DFT results

As measured, HfO2 (P21/c) has a formation enthalpy of -1145 kJ/mol (298 K, Barin thermochemical tables). monoclinic HfO2 (space group C2/m, monoclinic) was studied in PBE, where its formation energy per atom equals -3.53 eV/atom.
Within r2SCAN+rVV10, orthorhombic NbTaO5 (space group Cmmm, orthorhombic) is found to have a formation energy per atom of -2.80 eV/atom.
trigonal CCr2 (space group P-3m1, trigonal) was studied in LDA (remark: doubtful: it includes the strain energy of another functional's geometry), where its formation energy per atom equals -0.11 eV/atom.
monoclinic IrPt2TiSi4 (space group Pm, monoclinic) was studied in PBEsol (remark: doubtful: it includes the strain energy of another functional's geometry), where its formation energy per atom equals -0.65 eV/atom.
trigonal PtSnTe4 (space group P-3m1, trigonal) was studied in optB88-vdW, where its formation energy per atom equals -0.21 eV/atom.
orthorhombic Pb2SSe (space group Amm2, orthorhombic) was studied in LDA, where its formation energy per atom equals -0.53 eV/atom.
Au6CSi2 (space group P-62m) was studied in PBEsol, where its formation energy per atom equals 0.55 eV/atom.
Within SevenNet-0 (machine-learned potential), Zr2Si3C3Sn2 (space group R3m) (remark: doubtful: it includes the strain energy of another functional's geometry) is found to have a formation energy per atom of 0.23 eV/atom.
Within LDA, tetragonal InYN2 (space group P4/mmm, tetragonal) is found to have a formation energy per atom of -1.06 eV/atom.
Within PBE, Hf2SnSiO8 (space group I-4m2) is found to have a formation energy per atom of -2.68 eV/atom.
tetragonal CuPtTi2 (space group P4/mmm, tetragonal) was studied in PBE, where its formation energy per atom equals -0.46 eV/atom.
trigonal Al2Ga3In3As8 (space group P3m1, trigonal) was studied in LDA (remark: doubtful: it includes the strain energy of another functional's geometry), where its formation energy per atom equals -0.28 eV/atom.